{"formula": "CaGe", "sg": "Cmcm", "xc": "r2SCAN meta-GGA", "average volume per atom [Å^3/atom]": 24.6}
{"formula": "chalcopyrite silver thioaluminate", "xc": "DFT (PBEsol)", "average volume per atom [Å^3/atom]": 20.7, "lab value": "volume = 20.80 Å³/atom (diffraction)"}
{"formula": "Hg2S", "sg": "Pn-3m", "xc": "r2SCAN meta-GGA", "average volume per atom [Å^3/atom]": 37.1}
{"formula": "AlBN2", "sg": "R3m, No. 160", "case": "under biaxial strain of -1.5% in the (0001) plane", "xc": "PET-OMat-S (machine-learned potential)", "average volume per atom [Å^3/atom]": 8.1}
{"formula": "WTiC", "sg": "R3m, No. 160", "xc": "r2SCAN meta-GGA", "average volume per atom [Å^3/atom]": 12.6}
{"formula": "NaSrAs", "sg": "P-62m, No. 189", "xc": "rev-vdW-DF2", "average volume per atom [Å^3/atom]": 27.1, "lab value": "volume = 27.04 Å³/atom (diffraction)"}
{"formula": "WTaC2", "sg": "Pmm2, No. 25", "xc": "PET-MAD-S 1.6 (machine-learned potential)", "average volume per atom [Å^3/atom]": 11.0}
{"formula": "copper", "sg": "Fm-3m, No. 225", "xc": "r²SCAN+rVV10", "average volume per atom [Å^3/atom]": 11.4, "lab value": "volume = 11.81 Å³/atom (diffraction)"}
{"formula": "Sn2O", "sg": "P-3m1", "xc": "DFT (PBE)", "average volume per atom [Å^3/atom]": 20.7}
{"formula": "WC-type niobium(III) nitride", "xc": "MACE-MPA-0 (machine-learned potential)", "average volume per atom [Å^3/atom]": 10.9, "lab value": "volume = 10.44 Å³/atom (diffraction)"}
{"formula": "zincblende beryllium monosulfide", "sg": "F-43m, No. 216", "xc": "DFT (PBE)", "average volume per atom [Å^3/atom]": 14.6}
{"formula": "rock-salt TiC", "sg": "Fm-3m", "case": "+1.2% biaxial strain in the (001) plane", "xc": "rev-vdW-DF2", "average volume per atom [Å^3/atom]": 10.3, "lab value": "unstrained TiC (Fm-3m): volume = 10.13 Å³/atom (diffraction)"}
{"formula": "ZnTe", "sg": "F-43m", "case": "at 1 GPa", "xc": "bond-order (force field)", "average volume per atom [Å^3/atom]": 26.9, "lab value": "ZnTe (F-43m) at ambient pressure: volume = 28.22 Å³/atom (diffraction)"}
{"formula": "zinc-blende CdSe", "sg": "F-43m", "xc": "DFT (PBE)", "average volume per atom [Å^3/atom]": 29.7, "lab value": "CdSe (P63mc): volume = 28.05 Å³/atom (diffraction)"}
{"formula": "B1 indium mononitride", "xc": "r2SCAN meta-GGA", "average volume per atom [Å^3/atom]": 12.7, "lab value": "InN (P63mc): volume = 15.39 Å³/atom (diffraction)"}
{"formula": "YRh2", "sg": "Fd-3m, No. 227", "xc": "DFT (PBEsol)", "average volume per atom [Å^3/atom]": 17.2, "lab value": "volume = 17.29 Å³/atom (diffraction)"}
{"formula": "AlB2-type magnesium diboride", "sg": "P6/mmm, No. 191", "xc": "DFT-LDA", "average volume per atom [Å^3/atom]": 9.2, "lab value": "volume = 9.68 Å³/atom (diffraction)"}
{"formula": "rhombohedral tetraaluminium tricarbide", "sg": "R-3m, No. 166", "case": "under biaxial strain of +1% in the (0001) plane", "xc": "DFT (PBEsol)", "average volume per atom [Å^3/atom]": 11.7, "lab value": "unstrained Al4C3 (R-3m): volume = 11.42 Å³/atom (diffraction)"}
{"formula": "Na4Br3F", "sg": "Pm-3m", "xc": "DFT (PBE)", "average volume per atom [Å^3/atom]": 24.8}
{"formula": "CaC2-I", "sg": "I4/mmm", "case": "at 15 GPa", "xc": "r2SCAN meta-GGA", "average volume per atom [Å^3/atom]": 13.4, "lab value": "CaC2 (P-1) at ambient pressure: volume = 16.32 Å³/atom (diffraction)"}
{"formula": "vacancy-ordered double perovskite rubidium chloroplatinate", "sg": "Fm-3m, No. 225", "xc": "PET-OMat-S (machine-learned potential)", "average volume per atom [Å^3/atom]": 29.8, "lab value": "volume = 26.82 Å³/atom (diffraction)"}
{"formula": "elemental gallium-I", "xc": "DFT (PBEsol)", "average volume per atom [Å^3/atom]": 19.1, "lab value": "volume = 19.59 Å³/atom (diffraction)"}
{"formula": "SrAg5", "sg": "P6/mmm, No. 191", "xc": "DFT-LDA", "average volume per atom [Å^3/atom]": 20.0, "lab value": "volume = 21.47 Å³/atom (diffraction)"}
{"formula": "B1 lanthanum monosulphide", "case": "under biaxial strain of +1% in the (001) plane", "xc": "PBE+D3(BJ)", "average volume per atom [Å^3/atom]": 25.0, "lab value": "unstrained LaS (Fm-3m): volume = 25.08 Å³/atom (diffraction)"}
{"formula": "Li8Se3S", "sg": "Pm-3m", "xc": "r2SCAN meta-GGA", "average volume per atom [Å^3/atom]": 17.4}
{"formula": "AlAg", "sg": "R-3m", "xc": "DFT (PBEsol)", "average volume per atom [Å^3/atom]": 16.2}
{"formula": "rock-salt PbSe", "sg": "Fm-3m", "xc": "DFT (PBEsol)", "average volume per atom [Å^3/atom]": 28.3, "lab value": "volume = 28.45 Å³/atom (120 K, diffraction)"}
{"formula": "LaIrSi3", "sg": "I4mm, No. 107", "xc": "PW91", "average volume per atom [Å^3/atom]": 18.5, "lab value": "volume = 18.04 Å³/atom (diffraction)"}
{"formula": "gahnite (zinc aluminate)", "case": "+1.6% strain applied along the [001] axis", "xc": "DFT-LDA", "average volume per atom [Å^3/atom]": 9.2, "lab value": "unstrained ZnAl2O4 (Fd-3m): volume = 9.44 Å³/atom (diffraction)"}
{"formula": "CsAu3S2", "sg": "P-3m1, No. 164", "xc": "DFT (PBEsol)", "average volume per atom [Å^3/atom]": 28.6, "lab value": "volume = 28.11 Å³/atom (diffraction)"}
{"formula": "rocksalt yttrium monosulphide", "sg": "Fm-3m, No. 225", "xc": "r2SCAN meta-GGA", "average volume per atom [Å^3/atom]": 21.1, "lab value": "volume = 20.65 Å³/atom (diffraction)"}
{"formula": "elemental potassium", "sg": "Im-3m, No. 229", "case": "+1% strain applied along the [110] axis", "xc": "DFT (PBEsol)", "average volume per atom [Å^3/atom]": 70.7, "lab value": "unstrained K (Im-3m): volume = 72.23 Å³/atom (78 K, diffraction)"}